Computed values

Zr7Mo in P4/mmm / r²SCAN / volumetric mass density: 6.859 g/cm³ / average nearest-neighbor distance ⟨d<sub>NN</sub>⟩: 3.056 Å / unit-cell parameter a: 3.314 Å / c: 16.19 Å / avg. 1NN shell distance (Zr site): 3.196 Å
Na<sub>2</sub>O in Fd-3m, no. 227, under biaxial strain of +2% in the (111) plane / PBEsol / calculated lowest direct band-gap energy E<sub>dir</sub>: 1.336 eV
CuAu-ordered CuInS<sub>2</sub> / LDA / cell volume per atom: 20.1 A^3/atom [measured: CuInS2 (I-42d): volume = 21.20 Å³/atom (diffraction)]
Rh<sub>5</sub>Pt in P4/mmm, no. 123 / PBEsol / formation energy: -0.01 eV/atom